Computed values

Crystal; Symmetry; System; Theory; Remark; Cell volume per atom [Å3/atom]; observed
Hf₂GeSiO₈; C2, No. 5; -; PBEsol; -; 23.8; -
PbSn₉; C2, No. 5; -; PBEsol; -; 27.3; -
Mo4SSeTe6; Pm; +1% uniaxial strain along [010]; PBE+D3(BJ); -; 22.7; -
SiO2; Ama2; -; BKS (force field); doubtful; 16.9; SiO2 (P3221): volume 12.58 Å³/atom (298 K, diffraction)
HfSnO4; Cmmm; -; PET-OMat-S (machine-learned potential); -; 12.7; -
A15 Zr₃Au; -; -; PBE; -; 21.1; volume 20.64 Å³/atom (diffraction)
PdNiGe₂; Pmc2₁, No. 26; (001) biaxial strain, ε = -3%; r²SCAN; -; 14.4; -
Fe6PtGe; P4/mmm; -2.4% uniaxial strain along [001]; PBE; -; 12.4; -